Computed values

| crystal | symmetry | method | atomic volume [Å³/atom] | expt. |
|---|---|---|---|---|
| Cu15Zn | P4/mmm, no. 123 | r2SCAN | 11.6 | - |
| Pa2ClF8 | C2/m, no. 12 | r2SCAN | 20.4 | - |
| CrFeRh | P-6m2, no. 187 | r2SCAN | 13.0 | - |
| TlBi2GaO6 | R3 | r2SCAN | 13.9 | - |
| Tl2ZnPdF6 | P4/mmm, no. 123 | r2SCAN | 15.0 | - |
| CsSrCuI4 | P21/m, no. 11 | r²SCAN+rVV10 | 39.5 | - |
| La2Ag6In | P-3m1 | r2SCAN | 22.7 | - |
| ordered KLiTe0.5Se0.5 | P4mm, no. 99 | r²SCAN+rVV10 | 26.7 | - |
| Pd5In | Cmmm | r2SCAN | 15.6 | - |
| Rb2TlNpO6 | I4/mmm | r2SCAN | 16.6 | - |
| K3TmSi2O7 | P63/mcm, no. 193 | r2SCAN | 15.1 | volume = 15.24 Å³/atom (diffraction) |
| distrontium silicide (Sr2Si) | P63/mmc, no. 194 | r2SCAN | 31.7 | Sr2Si (Pnma): volume = 33.35 Å³/atom (diffraction) |
| K4NaNp3O12 | I4/mmm, no. 139 | r²SCAN+U | 15.7 | - |
| Rb2CdH4 | Pnma, no. 62 | r2SCAN | 20.4 | - |
| ScCu4Si2 | R-3m, no. 166 | r2SCAN | 13.9 | - |
| MgZn2Al6 | C2/m | r2SCAN | 16.3 | - |
| SrPd2ZnAl | I-4m2, no. 119 | r2SCAN | 20.0 | - |
| Ti2Nb4Al3C3 | C2/c | r2SCAN | 14.3 | - |
| C12H9CdN3O4 | P-1, no. 2 | r²SCAN+rVV10 | 9.7 | - |
| Ti2PdPt3 | Cmmm, no. 65 | r2SCAN | 15.1 | - |
| HfZrFeGe2 | C2/m, no. 12 | r2SCAN | 17.0 | - |
| Ti2V2Mn | I4/mmm, no. 139 | r2SCAN | 14.7 | - |
| SrPb(CN2)Cl2 | Cm, no. 8 | r2SCAN | 21.4 | - |
| Pd5SnTe2 | I4/mmm | r²SCAN+rVV10 | 19.8 | - |